{"compound": "cadmium zinc telluride (Cd4ZnTe5)", "space_group": "No. 82", "method": "HSE06 hybrid DFT", "atomic volume [Å³/atom]": 34.0}
{"compound": "BeAu2SiSe4", "space_group": "I-4", "method": "r2SCAN+rVV10", "atomic volume [Å³/atom]": 21.7}
{"compound": "Ni2AuAl intermetallic", "space_group": "No. 123", "method": "r2SCAN meta-GGA", "atomic volume [Å³/atom]": 12.8}
{"compound": "Ag8MgZn15B8O32", "space_group": "No. 82", "method": "r2SCANh", "atomic volume [Å³/atom]": 10.3}
{"compound": "lead tin sulfide (PbSnS2)", "space_group": "No. 31", "method": "HSE06+D3", "atomic volume [Å³/atom]": 24.0}
{"compound": "cadmium manganese iodide (CdMnI4)", "space_group": "No. 12", "method": "r2SCAN+rVV10", "atomic volume [Å³/atom]": 34.9}
{"compound": "Sn3SbTe2", "space_group": "Pnma", "method": "r2SCAN+rVV10", "atomic volume [Å³/atom]": 30.3}
{"compound": "Co6Pd5 intermetallic", "space_group": "No. 2", "method": "r2SCAN meta-GGA", "atomic volume [Å³/atom]": 13.1}
{"compound": "Pd23SnSb12Te12", "space_group": "No. 146", "method": "r2SCAN meta-GGA", "atomic volume [Å³/atom]": 21.6}
{"compound": "indium selenide (In5Se)", "space_group": "No. 12", "method": "r2SCAN+rVV10", "atomic volume [Å³/atom]": 26.8}
{"compound": "Li2In2SiSe6", "space_group": "No. 9", "experimental value": "volume 25.07 Å³/atom (296 K, diffraction)", "method": "r2SCAN meta-GGA", "atomic volume [Å³/atom]": 25.8}
{"compound": "La4PdCu3 intermetallic", "space_group": "No. 25", "method": "GGA-PBEsol", "atomic volume [Å³/atom]": 24.0}